Crystal & Symmetry & Case & experiment & Theory & Volume [Å³ per atom] \\
\hline
NaLaTa2O6 & P4/mmm & -2% biaxial strain in the (110) plane & - & PBEsol & 12.5 \\
β-SnS & Cmcm & - & SnS (Pnma): volume 24.54 Å³/atom (diffraction) & rev-vdW-DF2 & 24.1 \\
NiAuAg$_{6}$In$_{4}$ & Cm, monoclinic & - & - & PET-OMAD-S (machine-learned potential) & 17.6 \\
ScCu$_{2}$ & I4/mmm, tetragonal & - & - & r2SCAN & 14.9 \\
InGaAlSb3 & P3m1 & +3.6% uniaxial strain along [11-20] & - & PBEsol & 31.3 \\
Y$_{2}$SiGeO$_{7}$ & Cm, monoclinic & -1% [010] uniaxial strain & - & PBEsol & 13.4 \\
Nb$_{3}$RuCN$_{2}$ & I4mm, tetragonal & - & - & SevenNet-0 (machine-learned potential) & 12.1 \\
α-Cs$_{3}$Sb$_{2}$Cl$_{9}$ & P321, trigonal & biaxially strained by -1.5% in the (11$\bar{2}$0) plane & unstrained Cs3Sb2Cl9 (P321): volume 33.68 Å³/atom (diffraction) & PBE & 35.3 \\
BaIrAgIn$_{2}$ & I4mm, tetragonal & - & - & PBEsol & 24.4 \\
ordered CdTe$_{0.5}$Se$_{0.5}$ & P4mm, tetragonal & - & - & PBE+rVV10L & 27.6 \\
ordered Si$_{0.1}$Ge$_{0.9}$ & Imm2, orthorhombic & - & - & GFN1-xTB (tight binding) & 24.1 \\
In$_{3}$Ga$_{3}$NAs$_{5}$ & Pm, monoclinic & +0.8% [001] uniaxial strain & - & PET-OMat-S (machine-learned potential) & 24.2 \\